baddeleyite (zirconium dioxide), (010) face, 10.5 Å slab by HSE06@PBE -> VBM depth below vacuum 4.85 eV
BiSb$_3$SeTe$_5$ (Cm), neutral vacancy on the Sb sublattice (V$_{\mathrm{Sb}}$) (site 3 of 3), 30-atom simulation cell by PBEsol+D3(BJ) -> calculated largest gap near E$_F$ 0.244 eV, calculated occupied-unoccupied gap 0.000 eV
CaAsP$_2$ (C2/m) by r2SCAN meta-GGA -> DOS within ~0.4 eV of E$_F$ 0.054 states/eV per atom, mixing enthalpy with respect to C2/m CaAs$_3$ and C2/m CaP$_3$ 42.38 meV atom⁻¹
Al$_6$P$_5$As (P3m1), neutral vacancy on the Al sublattice (V$_{\mathrm{Al}}$) (site 1 of 6), 48-atom simulation cell by DFT (PBEsol) -> avg. 1NN radial relaxation around the defect (+ outward, − inward) -0.022 Å, maximum atomic displacement in the host lattice 0.101 Å
Cu$_2$TlTe$_2$ (I4/mmm) by r2SCAN meta-GGA -> DOS within ~0.2 eV of E$_F$ 0.345 states/eV per atom
ZrGeSi(010) slab (Fdd2), 11.4 Å slab by optB88-vdW -> DOS within ~0.2 eV of E$_F$ 0.524 states/eV per atom
Sn$_2$Si$_4$C$_5$Ge (Cm) by SevenNet-l3i5 (machine-learned potential) -> bulk modulus 136 GPa
Ga$_2$AlAs$_3$ (Cmc2$_1$) by r2SCAN meta-GGA -> electron effective mass m* 0.18 m_0
Mo$_2$S$_3$Se (Pmn2$_1$) by DFT (PBE) -> calculated largest gap near E$_F$ 0.754 eV, calculated occupied-unoccupied gap 0.754 eV; vs lab value: Mo2S3Se (alloy, P63/mmc): optical gap 1.79 eV (1 layer, photoluminescence)
C54 titanium disilicide(001) slab (Fddd), 4.3 Å slab by DFT (PBEsol) -> DOS within ~0.2 eV of E$_F$ 0.795 states/eV per atom
NbMo$_2$(100) slab (Fmmm), 6.4 Å slab by r2SCAN meta-GGA (remark: doubtful: it includes the strain energy of another functional's geometry) -> surface energy γ 3.38 J/m^2
ScInAl$_2$N$_4$ (Imma) by DFT (PBEsol) -> E$_f$ -1.07 eV per atom
AgInGe2O6 (R-3) by DFT (PBEsol) -> calculated lowest direct band-gap energy E$_{dir}$ 1.037 eV
WTaO$_4$(100) slab (P$\bar{4}$2$_1$m), 5.0 Å slab by r2SCAN meta-GGA -> electron work function 5.16 eV
BiVN$_2$F$_2$(010) slab (Cmmm), 7.5 Å slab by DFT-LDA -> net magnetic moment μ 0.02 Bohr magnetons per atom
bcc vanadium(110) slab, 16.7 Å slab by DFT (PBE) (remark: doubtful: it includes the strain energy of another functional's geometry) -> surface energy γ 2.45 J/m^2; vs lab value: V (bcc, Im-3m): mean surface energy 2.5 J/m²